{"formula": "Cs2CuMnCl6", "sg": "I4/mmm", "case": "(100) surface, 14.4 Å film", "xc": "r²SCAN", "maximum local spin moment [μB]": 4.376}
{"formula": "triclinic GeMnO5Y", "sg": "P-1, #2", "xc": "r²SCAN+rVV10", "maximum local spin moment [μB]": 3.362}
{"formula": "trigonal BaMnO8S2", "sg": "P321, #150", "xc": "r²SCAN+rVV10", "maximum local spin moment [μB]": 4.442}
{"formula": "Ti2VO5", "sg": "C2/c", "xc": "PBEsol", "remark": "doubtful: it relaxed to a cell whose proportions differ from the given one's by over 8%", "maximum local spin moment [μB]": 1.600}
{"formula": "trigonal Ag3C6K2N6Na", "sg": "P-31m, #162", "case": "neutral missing nitrogen atom (VN), supercell of 36 atoms", "xc": "PBEsol", "remark": "doubtful: differences from other cells or methods may come from unequal k-meshes, smearings or other settings", "maximum local spin moment [μB]": 1.499}
{"formula": "tetragonal Ag2FeO8Ru", "sg": "I-4, #82", "xc": "HSE06", "maximum local spin moment [μB]": 1.627}
{"formula": "monoclinic AgF4Rh", "sg": "P2_1/c, #14", "case": "neutral missing rhodium atom (VRh), supercell of 24 atoms", "xc": "r²SCAN", "maximum local spin moment [μB]": 0.445}
{"formula": "MnAu4Ag", "sg": "P4/mmm", "case": "(101) surface, 9.4 Å film", "xc": "HSEsol", "remark": "not the ground state", "maximum local spin moment [μB]": 4.508}
{"formula": "Ca2MnSe3", "sg": "Cmcm", "xc": "PBEsol", "maximum local spin moment [μB]": 4.053}
{"formula": "VOBr2", "sg": "Immm", "case": "sheet, 3 layers", "xc": "LDA+U", "maximum local spin moment [μB]": 1.137}
{"formula": "(100)-oriented tetragonal Br5Cs2MoO surface", "sg": "I4mm, #107", "case": "15.0 Å thick film", "xc": "HSE06", "maximum local spin moment [μB]": 0.480}
{"formula": "(010)-oriented orthorhombic Nb2O8TaV surface", "sg": "Imm2, #44", "case": "6.8 Å thick film", "xc": "HSE06", "remark": "not the ground state", "maximum local spin moment [μB]": 2.247}
{"formula": "BaReF6", "sg": "R-3m", "case": "(11-20) surface, 3.7 Å film", "xc": "PBEsol+SOC", "maximum local spin moment [μB]": 2.341, "maximum absolute local orbital moment [μB]": 0.163}
{"formula": "BaCrS2", "sg": "P4/nmm", "xc": "mBEEF", "maximum local spin moment [μB]": 3.593}
{"formula": "tetragonal Ba2IrO4", "sg": "P4/mmm, #123", "xc": "TASK", "remark": "not the ground state", "maximum local spin moment [μB]": 1.750, "observed": "Ba2IrO4 (I4/mmm): ordered moment = 0.34 μB (for Ir, muon spin rotation)"}
{"formula": "cubic Cl6FeFr2Na", "sg": "Fm-3m, #225", "xc": "TASK", "maximum local spin moment [μB]": 4.147}
{"formula": "orthorhombic CaO5V2", "sg": "Pmmn, #59", "xc": "PBEsol", "remark": "not the ground state", "maximum local spin moment [μB]": 0.740}
{"formula": "monoclinic CoSY2", "sg": "P2_1/m, #11", "xc": "HSE06", "maximum local spin moment [μB]": 1.571}
{"formula": "rhombohedral Ca3O6Ru", "sg": "R-3, #148", "xc": "r²SCAN+rVV10", "maximum local spin moment [μB]": 1.306}
{"formula": "hexagonal ClCoHO", "sg": "P6_3mc, #186", "xc": "HSE06", "maximum local spin moment [μB]": 2.700}
{"formula": "rhombohedral IrO6Sr4", "sg": "R-3c, #167", "xc": "rev-vdW-DF2", "maximum local spin moment [μB]": 0.575}
{"formula": "hcp Co", "sg": "P63/mmc", "xc": "r²SCAN", "maximum local spin moment [μB]": 1.795, "observed": "ordered moment = 1.71 μB (powder, for Co)"}
{"formula": "(010)-oriented monoclinic CuGeO3 surface", "sg": "P2_1/c, #14", "case": "13.5 Å thick film", "xc": "r²SCAN", "remark": "doubtful: two programs disagree under PBEsol", "maximum local spin moment [μB]": 0.689}
{"formula": "(110)-oriented cubic F6FeY surface", "sg": "Fm-3m, #225", "case": "8.7 Å thick film", "xc": "r²SCAN+rVV10", "maximum local spin moment [μB]": 4.047}